| Compound | Space group | Case | measured | Method | Remark | Formation enthalpy [eV per atom] |
|---|---|---|---|---|---|---|
| TaBiSe$_4$ | Cm, no. 8 | - | - | PBE+D3(BJ) | - | -0.41 |
| NbZr$_2$TiO$_8$ | Pmmm, no. 47 | - | - | revPBE | doubtful: it includes the strain energy of another functional's geometry | -2.88 |
| Ti$_2$SnZrSe$_8$ | - | 2D sheet | - | r²SCAN | doubtful: it includes the strain energy of another functional's geometry | -1.08 |
| ordered Sc$_{0.6}$In$_{0.4}$N | C2/m, no. 12 | - | - | r²SCAN | - | -1.28 |
| Co3PdSi4 | R3 | - | - | LDA | doubtful: it includes the strain energy of another functional's geometry | -0.63 |
| Al$_2$CoRu | P4/mmm, no. 123 | - | - | PBEsol | - | -0.62 |
| Pb$_3$Sn$_9$O$_{16}$ | C222, no. 21 | - | - | PBEsol | - | -1.22 |
| MnP-type PtGe | Pnma, no. 62 | - | formation enthalpy -91 kJ/mol, or -0.47 eV per atom (by direct synthesis calorimetry) | SCAN | doubtful: it includes the strain energy of another functional's geometry | -0.63 |
| SnBiSbTe4 | R-3m | - | - | optB86b-vdW | doubtful: it includes the strain energy of another functional's geometry | -0.22 |
| NiFeP$_4$ | P2/m, no. 10 | - | - | r²SCAN | doubtful: it includes the strain energy of another functional's geometry | -0.41 |
| seifertite (SiO$_2$) | - | - | SiO2 (alpha, P3121): formation enthalpy -910.94 kJ/mol (298 K) | PBEsol+D3(BJ) | doubtful: it includes the strain energy of another functional's geometry | -2.85 |
| ordered Mg$_{0.75}$Zn$_{0.25}$S$_{0.5}$Se$_{0.5}$ | Fmm2, no. 42 | - | - | PBEsol | - | -1.16 |
| AlCuTi | P3m1, no. 156 | - | - | r²SCAN | doubtful: it includes the strain energy of another functional's geometry | -0.06 |
| NiVSi | F-43m, no. 216 | - | - | PBE | - | -0.33 |
| zinc blende FeN | F-43m, no. 216 | - | - | PBE | doubtful | -0.05 |
| W4Se7Te | Pm | - | - | MACE-MPA-0+D3(BJ) (machine-learned potential) | - | -0.53 |
| ordered SnS$_{0.5}$SeTe$_{0.5}$ | Pm, no. 6 | - | - | rev-vdW-DF2 | - | -0.30 |
| ZrB$_{12}$ | Fm-3m, no. 225 | - | - | LDA | doubtful: it includes the strain energy of another functional's geometry | -0.23 |
| MnInPCl | R3m, no. 160 | - | - | rev-vdW-DF2 | - | -0.40 |
| ordered K$_{0.5}$Rb$_{1.5}$SeBr$_3$Cl$_3$ | R3m, no. 160 | - | - | r²SCAN+D3(BJ) | - | -1.30 |
| In$_2$AlGa$_3$N$_6$ | P31m, no. 157 | - | - | PBE+D3(BJ) | doubtful: it includes the strain energy of another functional's geometry | -0.51 |
| Na$_2$Cs$_2$SiO$_4$ | P-1, no. 2 | - | - | PBEsol | doubtful: it includes the strain energy of another functional's geometry | -2.14 |
| Si$_2$Ge$_5$C | P-42m, no. 111 | - | - | PBE | - | 0.31 |
| Cu$_2$Pt$_3$Co | P3m1, no. 156 | - | - | PBEsol | - | -0.04 |